Simulation summary

compound & space group & system & method & remark & calculated E_gap [eV] & experiment \\
\hline
ScTl2P2As & P-6m2 & - & DFT (LDA) & - & 0.00 & - \\
cuprous oxide & Pn-3m & - & DFT-HSE06 & - & 2.08 & band gap = 2.1 eV (direct) \\
SrAlSiH & P3m1 & - & r²SCAN+rVV10 & - & 0.85 & band gap = 0.63 eV (powder, optical absorption) \\
Cd₄SSeTe₂ & P3m1 & ordered P3m1 structure with 10% unlike-atom pairs & DFT-HSE06 & - & 0.93 & - \\
ZrMnCu₂ & P4mm & - & DFT-PBE & - & 0.00 & - \\
W₂Ag & Fmmm & - & DFT-PBEsol & - & 0.00 & - \\
PbSi₃CGe₃ & R3m & - & SCAN & - & 0.00 & - \\
Na₂BiSbO₆ & R3 & +0.5% equibiaxial strain in (0001) & SCAN & doubtful: the cell isn't fully relaxed & 1.99 & - \\
Ba₂BiTaO₆ & I4/m & - & HSE06@PBE & - & 3.81 & Ba2BiTaO6 (R-3): band gap = 3.2 eV (film, 40 nm, optical absorption) \\
anhydrite (calcium sulfate) & - & - & HSE06@PBE & - & 8.11 & - \\
orthorhombic silver sulfate & Fddd & -1% equibiaxial strain in (100) & HSE06@PBE & - & 2.99 & unstrained Ag2SO4 (orthorhombic, Fddd): band gap = 3.86 eV (powder, 300 K, UV-vis-NIR diffuse reflectance) \\
GeScSbSe₄ & I-4m2 & - & DFT (LDA) & doubtful: the gap is so narrow that the bands may be crossed or inverted & 0.02 & - \\
Co₂NiAg & I4/mmm & - & LDA (VWN) & - & 0.00 & - \\
WPI & - & 2D form & DFT-PBE & - & 0.00 & - \\
Co₂PtPdNi₄ & Pmmm & - & DFT-PBE & - & 0.00 & - \\
α-quartz germanium dioxide & - & - & GW (G0W0@PBEsol) & - & 5.97 & band gap = 6.6 eV (hexagonal, quartz type) \\
6H-zinc sulfide & - & -1.6% equibiaxial strain in (0001) & HSE06@PBE & - & 3.45 & unstrained ZnS (6H, P63mc): band gap = 3.84 eV \\
Al₅InWO₁₂ & P1 & +1% equibiaxial strain in (001) & HSE06@PBE & - & 4.75 & - \\
ordered Cd₀.₅Zn₀.₅S & R3m & - & DFT-HSE06 & - & 2.39 & - \\
GeSiO4 & C2 & +4.5% uniaxial strain along [001] & HSE06@PBE & - & 6.45 & - \\
Na₂AuScF₆ & Fm-3m & - & DFT-PBEsol & - & 0.85 & - \\
ScInAlN3 & Imm2 & -1.5% uniaxial strain along [001] & DFT-HSE06 & - & 3.35 & - \\
Si₂CGe & I-42d & +2% equibiaxial strain in (001) & GW (G0W0@PBE) & - & 0.73 & - \\
K2TlIn & F-43m & -2.4% uniaxial strain along [110] & PBE+SOC & - & 0.00 & - \\
CaPbHf₂O₆ & P4mm & - & DFT (LDA) & - & 2.93 & - \\
PbCdSeTe & R3m & - & DFT-r2SCAN & - & 0.36 & - \\
W₂MoO₉ & Cmmm & +3.6% equibiaxial strain in (001), other strain components zero & HSE06@PBE & - & 1.81 & - \\
MnCoGe & P6₃/mmc & - & DFT (LDA) & - & 0.00 & - \\
W2SeTe3 & P21/m & - & r²SCAN+D3(BJ) & - & 0.00 & - \\
Na₂HCl & R-3m & +0.5% equibiaxial strain in (10-10) & HSE06@PBE & - & 4.97 & - \\
AgHgClBr & P3m1 & - & DFT-PBE & - & 0.00 & - \\
LaYNb₂O₈ & C2 & -1% uniaxial strain parallel to [010] & r²SCAN+rVV10 & - & 4.13 & - \\